Simulation summary

LiZrIrSn in P42/mmc | PET-OMAD-S (machine-learned potential) | average volume per atom 16.9 Å³/atom
orthorhombic NiMnSb2O8 in Cmmm, orthorhombic | DFT (r2SCAN) | average volume per atom 10.7 Å³/atom
rhombohedral CdGa4As4Se in R3m, rhombohedral | DFT (PBEsol) | average volume per atom 23.7 Å³/atom
rhombohedral CoSnO3 in R-3, rhombohedral, [0001] axis strained uniaxially by -1% | DFT (PBEsol) | average volume per atom 11.2 Å³/atom
trigonal CdHg3Zn4Se8 in P3m1, trigonal, (10-10) biaxial strain, ε = +1.6% | Stillinger-Weber (force field) | average volume per atom 25.7 Å³/atom
IrAl8 in I4/mmm, at 10 GPa | hybrid DFT (HSE06) | average volume per atom 14.3 Å³/atom
Cr3Mo3Si2 in R-3, -1% uniaxial strain along [1-100] | DFT (r2SCAN) | average volume per atom 12.9 Å³/atom
orthorhombic Ca2MgTe3 in Immm, orthorhombic | PET-OMAD-S (machine-learned potential) | average volume per atom 29.3 Å³/atom
tetragonal LuBiAl2O6 in P4/mmm, tetragonal | rev-vdW-DF2 | average volume per atom 10.3 Å³/atom
cubic Ta in Pm-3n, cubic | MACE-MPA-0 (machine-learned potential) | average volume per atom 18.7 Å³/atom [measured: Ta (P-421m): volume 18.41 Å³/atom (diffraction)]
C8H6N2O2Te4 in P-1 | HSE06+D3(BJ) | average volume per atom 13.9 Å³/atom
cubic Ag3PO4, (001) biaxial strain, ε = +2.25% | hybrid DFT (HSE06) | average volume per atom 14.2 Å³/atom [measured: unstrained Ag3PO4 (P-43n): volume 13.68 Å³/atom (diffraction)]
trigonal InAl5P2As4 in P3m1, trigonal, under 0.5 GPa pressure | DFT (PBEsol) | average volume per atom 22.7 Å³/atom
RbSrCl3 in P4/mbm | DFT (r2SCAN) | average volume per atom 34.1 Å³/atom
Ba3CaAg4Se2Te2F4 in I4mm | SevenNet-l3i5 (machine-learned potential) | average volume per atom 23.7 Å³/atom
tetragonal MgHgGe2P4 in I-4, tetragonal, [001] axis strained uniaxially by +2.4% | hybrid DFT (HSE06) | average volume per atom 22.3 Å³/atom
cubic FeIr3 in Pm-3m, cubic | DFT (r2SCAN) (remark: not the ground state; doubtful) | average volume per atom 13.3 Å³/atom
monoclinic Bi3SbS3 in P21/m, monoclinic | PET-OMAD-S (machine-learned potential) | average volume per atom 29.8 Å³/atom
orthorhombic Ru6In5P in Immm, orthorhombic | DFT (PBEsol) | average volume per atom 15.5 Å³/atom
TaW6Nb in P4/mmm | hybrid DFT (HSE06) | average volume per atom 16.2 Å³/atom
AgGaOS in P21/c | DFT (PBEsol) | average volume per atom 17.8 Å³/atom
monoclinic ScAsRu2O6 in C2/m, monoclinic | MACE-MPA-0 (machine-learned potential) | average volume per atom 11.3 Å³/atom
monoclinic Cr5NiTe8 in P2/m, monoclinic, (001) biaxial strain, ε = -1.5% | MACE-MPA-0 (machine-learned potential) | average volume per atom 23.6 Å³/atom
monoclinic Mo2WVSe5Te3 in Pm, monoclinic, under 3 GPa pressure | rev-vdW-DF2 | average volume per atom 21.0 Å³/atom